At the DFT-LDA level, trigonal V2S2SeTe (space group P3m1) (remark: doubtful: it includes the strain energy of another functional's geometry) shows a formation energy per atom of -0.77 eV/atom.
At the MACE-MPA-0 (machine-learned potential) level, monoclinic CrMnPGe (space group Cm) (-3% uniaxial strain along [100]) (remark: doubtful: it relaxed to a cell whose proportions differ from the given one's by over 8%) shows a strain energy E_s of 3.120 meV atom⁻¹ and a longitudinal stress in uniaxial tension (+) or compression (−) of -2.665 GPa.
According to GGA-PBE, rock-salt GaAs has a formation energy per atom of -0.03 eV/atom. When GaAs (zincblende, F-43m) is measured, the formation enthalpy is -74 kJ/mol.
At the PET-OMat-S (machine-learned potential) level, MgCd2HgTe4 (space group Pm) shows a Hill shear modulus of 12.47 GPa and a Young's modulus (Voigt–Reuss–Hill average) of 33.37 GPa.
According to GGA-PBEsol, Y2TaNbO8 (space group P2) has a hole effective mass m_h* harmonically averaged over directions of 1.772 m_e.
At the MACE-MPA-0 (machine-learned potential) level, monoclinic Li2ScBiS4 (space group C2/m) shows a formation energy per atom of -1.25 eV/atom.
At the DFT-LDA level, hexagonal BN (+1.5% biaxial strain in the (0001) plane) shows a volume of 9.1 Å3/atom. Experiment gives unstrained BN (P63/mmc) a volume of 9.04 Å³/atom (diffraction).
At the PET-OMat-S (machine-learned potential) level, trigonal PbTiNAs (space group P3m1) (remark: without LO-TO splitting) shows an ω_max(Γ) of 576 cm-1.
At the PET-OMAD-S (machine-learned potential) level, trigonal Hf2TiNb3N6 (space group P3m1) (remark: without LO-TO splitting) shows an ω_max(Γ) of 598 cm-1.
According to GGA-PBEsol, orthorhombic Pt3Zn3Sb2 (space group Pmm2) (at 8 GPa) has a cell parameter a of 4.716 Å, a lattice parameter b of 5.964 Å, a unit cell dimension c of 4.538 Å, a calculated density of 13.33 g/cm^3, a ⟨d_NN⟩ of 2.619 Å and a shortest Zn–X distance (X in the first shell) of 2.555 Å.
At the HSE06@PBE level, tetragonal SrLaGaO4 (space group I4mm) (-0.5% biaxial strain in the (100) plane) shows a calculated VBM–CBM gap of 5.23 eV.
At the GGA-PBEsol level, CuAu-I ordered InGaAs2 (-0.75% biaxial strain in the (001) plane) shows a volume of 25.2 Å3/atom.